{"formula": "EuGeS₄Zn", "sg": "Fddd, #70", "xc": "HSEsol", "atomic volume [Å³/atom]": 22.5, "measured": "volume = 23.04 Å³/atom (296 K, diffraction)"}
{"formula": "thiospinel CuRh₂S₄", "xc": "B3LYP", "magnetic moment per atom [μ_B/atom]": 0.00}
{"formula": "langasite-type Ga₃O₁₄Si₂Sr₃Ta", "xc": "HSE06+D3", "heat of formation [eV per atom]": -2.85}
{"formula": "rutile FeF2", "sg": "P42/mnm", "xc": "GGA-PBE", "bulk modulus B0 [GPa]": 95, "measured": "bulk modulus = 103.7 GPa (298 K, from measured elastic constants)"}
{"formula": "1T-FeI₂", "case": "cell and atomic positions from r²SCAN+U+rVV10", "xc": "PBEsol with its own U and V", "Fe spin moment [μ_B]": 3.67, "measured": "ordered moment = 3.7 μB (for Fe)"}
{"formula": "chalcopyrite CdSnAs2", "sg": "I-42d", "xc": "HSEsol", "heat of formation [eV per atom]": -0.18, "measured": "formation enthalpy = -60.7 kJ/mol"}
{"formula": "O₈W₂Zr", "sg": "P2₁3, #198", "case": "r2SCAN-optimized structure", "xc": "DD-r²SCANH with spin-orbit coupling", "computed smallest direct gap [eV]": 6.73, "measured": "band gap = 4.0 eV (powder)"}
{"formula": "F₄Sn", "sg": "I4/mmm, #139", "xc": "rVV10", "length of lattice vector a [angstrom]": 4.145, "c-axis lattice parameter [angstrom]": 7.835, "measured": "a = 4.05, c = 7.93 Å (tetragonal)"}